Computed values

[PET-OMat-S (machine-learned potential)] In4GaSb5 (space group R3m): elastic constant C44 = 15.86 GPa
[LAK] wurtzite GaP (space group P63mc): isotropic aggregate V_S = 4.150 km s⁻¹, Debye temperature Θ_D from the average sound velocity = 495.1 K [experiment: GaP (F-43m): transverse speed of sound 3.75 km/s; GaP (zincblende, F-43m): Debye temperature 460 K (300 K)]
[GGA-PBE] β-NiZn (space group Pm-3m): enthalpy of formation = -0.24 eV/atom
[GGA-PBEsol] tetragonal LaIrSi3 (space group I4mm), ε_biax = -2.25% in the (110) plane: mean atomic volume = 17.3 Å3/atom [experiment: unstrained LaIrSi3 (I4mm): volume 17.99 Å³/atom (diffraction)]
[MACE-MPA-0 (machine-learned potential)] monoclinic ordered Ba0.25Ca0.75O (space group C2/m) (remark: without LO-TO splitting): highest Γ-point phonon frequency = 443 1/cm
[HSE06@PBE] orthorhombic PbCP2H5I3 (space group Amm2): calculated minimum direct energy gap = 1.913 eV
[GGA-PBEsol] GaNbO4 (space group Cmmm): electron effective mass = 0.60 m_e
[r2SCAN+SOC] PbGe (space group F-43m), on the lattice of SnGe: DOS near E_F (about ±0.2 eV) = 0.087 states/eV per atom
[GGA-PBE] wurtzite cadmium sulfide (space group P6_3mc): mean atomic volume = 26.1 Å3/atom [experiment: volume 25.12 Å³/atom (diffraction)]
[WC] Li2PtH4 (space group I4/mmm): calculated E_gap = 1.77 eV
[PET-MAD-S 1.6 (machine-learned potential)] trigonal HfW2MoN4 (space group P3m1), strained +4.5% in shear between [1-100] and [11-20]: elastic strain energy = 9.183 meV per atom, stress in shear = 6.461 GPa
[PBE+SOC] hexagonal ordered Si0.5Ge0.5 (space group P6_3/mmc): enthalpy of formation = 0.35 eV/atom
[MACE-MPA-0 (machine-learned potential)] orthorhombic Fe3MnPt3Ni5 (space group Pmmm): enthalpy of formation = -0.18 eV/atom
[r2SCAN+rVV10] hexagonal In2NBr (space group P-6m2): ρ = 5.188 g/cc, avg. NN distance r_NN = 2.474 Å, cell length a = 3.598 Å, In-site bond length averaged over the 3 nearest neighbours = 2.474 Å
[GGA-PBEsol] trigonal Na6S5O (space group P3), +1% uniaxial deformation along [1-100]: elastic strain energy = 0.252 meV per atom, stress along the uniaxial loading direction (positive for tension) = 0.390 GPa
[PBE+D3(BJ)] 1T-tantalum diselenide (space group P-3m1), ε_biax = -2.25% in the (0001) plane: mean atomic volume = 20.3 Å3/atom [experiment: unstrained TaSe2 (P63/mmc): volume 21.75 Å³/atom (diffraction)]
[PBE+U] CsMgF3 (space group Pm-3m): bulk elastic modulus = 63 GPa
[PBE+U] rhombohedral Sr3ScNiO6 (space group R-3c): enthalpy of formation = -2.86 eV/atom
[HSE06@PBE] rhombohedral Li2NbBiO6 (space group R-3): calculated minimum direct energy gap = 2.814 eV
[GGA-PBEsol] NiO (space group R-3m), +3% uniaxial strain along [11-20]: mean atomic volume = 8.8 Å3/atom [experiment: unstrained NiO (Fm-3m): volume 9.11 Å³/atom (diffraction)]
[RPBE] hexagonal Ca3SSe2 (space group P-6m2), P-6m2 ordering, 19% unlike pairs (remark: doubtful: it includes the strain energy of another functional's geometry): enthalpy of formation = -1.92 eV/atom
[GGA-PBEsol] tetragonal Fe8Co7Ni (space group P4/mmm): DOS near E_F (about ±0.4 eV) = 0.800 states/eV per atom, spin polarization near the Fermi level = -58.92 %, maximum local spin moment = 2.797 μB
[GGA-PBE] rhombohedral Pb3CdSSe3 (space group R3m), ε_biax = +1% in the (0001) plane: mean atomic volume = 28.2 Å3/atom
[GGA-PBEsol] Sb2S3 (antimony trisulfide), 2D form, uniaxially strained in-plane by -2%, normal to a shortest lattice vector (remark: doubtful: the k-points may have missed a band edge, or a crossing of bands): harmonic mean of the directional hole effective masses = 0.874 m_e
[PET-OMat-S (machine-learned potential)] K2NiF4-type distrontium ruthenate, -1% uniaxial deformation along [100]: mean atomic volume = 13.9 Å3/atom [experiment: unstrained Sr2RuO4 (I4/mmm): volume 13.64 Å³/atom (diffraction)]
[GGA-PBEsol] Ag2AuSn (space group P3m1), +1.5% biaxial strain in the (0001) plane: DOS near E_F (about ±0.2 eV) = 0.322 states/eV per atom, Fermi-surface average of v_F = 10.32 10⁵ m/s, elastic strain energy = 2.151 meV per atom, average in-plane stress (tensile positive) = 1.327 GPa
[rev-vdW-DF2] Ga4TeSe2S (space group Cm), -2.4% biaxial strain in the (001) plane: electron effective mass = 0.17 m_e
[GGA-PBEsol] trigonal Ga2AlN3 (space group P3m1), ε_biax = +1% in the (11-20) plane: (11-20) out-of-plane strain = -0.599 %
[SevenNet-0 (machine-learned potential)] orthorhombic Cu2NiSn (space group Amm2), +2.4% uniaxial deformation along [010]: mean atomic volume = 13.9 Å3/atom [experiment: unstrained Cu2NiSn (Fm-3m): volume 13.26 Å³/atom (diffraction)]
[GGA-PBEsol] monoclinic ordered PtGe0.125Si0.875 (space group Pm), -1% uniaxial deformation along [001]: distance from Ge to its farthest first-shell neighbor = 2.896 Å, ⟨ε_⊥⟩ = 0.324 %
[PET-OMAD-S (machine-learned potential)] trigonal In2GaP3 (space group P3m1): enthalpy of formation = -0.24 eV/atom
[PET-OMat-S (machine-learned potential)] tetragonal Ni (nickel) (space group I4/mmm): mean atomic volume = 10.9 Å3/atom [experiment: Ni (Fm-3m): volume 10.94 Å³/atom (293 K, diffraction)]